Calculated properties

Compound	Symmetry	Method	Mean atomic volume [Å^3/atom]	expt.
Cu2MgGeTe4	I-42m	r²SCAN	28.4	-
TmAgW2O8	I-4	r²SCAN	12.6	-
BaZrTeO6	P-31c	r²SCAN	16.2	-
BiTe2S6	C2/m	vdW-DF-cx	24.1	-
barium metaniobate	Pmma	r²SCAN	14.1	BaNb2O6 (P21/c): volume 13.86 Å³/atom (diffraction)
KPb4Se5	C2/m	r²SCAN	29.6	-
Hf3SnC	Cmcm	r²SCAN	18.2	-
Sc5Se4S	R-3m	r²SCAN	19.8	-
LaAu2Al3	C2/m	r²SCAN	20.0	-
AgMg2AlTe4	I-42m	r2SCANh	32.1	-
ZrMn6Ga2Sn4	P6/mmm	r²SCAN	17.9	-
Ra10(PO4)6S	P-3	r²SCAN	18.4	-
BaBi2O(BO3)2	P63/m	r2SCAN+rVV10	13.9	-
silicon monosulfide	Cmc21	r2SCAN+rVV10	22.1	-
Ta3SiC	Cmcm	r²SCAN	14.2	-
MnNi7	Fm-3m	r²SCAN	10.8	-